DFT results

Formula & Symmetry & Case & Theory & Result & measured \\
\hline
ordered Ga₀.₅Al₀.₅N & No. 156 & - & PBEsol & lattice constant a 3.146 Å; lattice constant c 5.096 Å; density 4.741 g/cm³; mean distance to the nearest neighbour 1.909 Å; shortest distance from Ga to its first shell of neighbours 1.933 Å; longest distance from Ga to its first shell of neighbours 1.960 Å & - \\
β-cristobalite SiO2 & I-42d & - & PBEsol & lattice constant a 5.003 Å; lattice constant c 7.352 Å; density 2.169 g/cm³; mean distance to the nearest neighbour 1.621 Å & a = 5.07, c = 7.17 Å (β-cristobalite); SiO2 (amorphous, fused quartz glass): density 2.2 g/cm³ (293 K) \\
Cd₂ZnSe₃ & No. 119 & - & PBEsol & lattice constant a 4.183 Å; lattice constant c 17.96 Å; density 5.572 g/cm³; mean distance to the nearest neighbour 2.547 Å & - \\
alpha-W & - & +2% equibiaxial strain in (111) & PBEsol & lattice constant a 3.180 Å; density 19.00 g/cm³; mean distance to the nearest neighbour 2.688 Å; shortest distance from W to its first shell of neighbours 2.688 Å; longest distance from W to its first shell of neighbours 2.776 Å; strain normal to the (111) plane -1.598 % & unstrained W (Im-3m): a = 3.16 Å (powder, Debye-Scherrer X-ray diffraction); unstrained W (cubic, Im-3m): density 19.3 g/cm³ \\
AlBNAs & No. 160 & - & PBEsol & lattice constant a 3.251 Å; lattice constant c 16.25 Å; density 4.243 g/cm³; mean distance to the nearest neighbour 1.791 Å & - \\
epsilon-ZrH2 & I4/mmm & - & PBEsol & lattice constant a 3.517 Å; lattice constant c 4.332 Å; density 5.779 g/cm³; mean distance to the nearest neighbour 2.065 Å; shortest distance from Zr to its first shell of neighbours 2.065 Å; longest distance from Zr to its first shell of neighbours 2.065 Å & a = 3.506, c = 4.455 Å (diffraction), density 5.6 g/cm³ (298 K) \\
gray antimony (Sb) & - & - & PBEsol & lattice constant a 4.320 Å; lattice constant c 11.07 Å; density 6.782 g/cm³; mean distance to the nearest neighbour 2.926 Å; shortest distance from Sb to its first shell of neighbours 2.926 Å; longest distance from Sb to its first shell of neighbours 3.299 Å & a = 4.31, c = 11.279 Å (powder, 298 K), density 6.7 g/cm³ (cast) \\
AlB₂N₂P & No. 156 & - & r2SCAN & lattice constant a 2.988 Å; lattice constant c 7.421 Å; density 3.114 g/cm³; mean distance to the nearest neighbour 1.654 Å; shortest distance from N to its first shell of neighbours 1.523 Å; longest distance from N to its first shell of neighbours 1.572 Å & - \\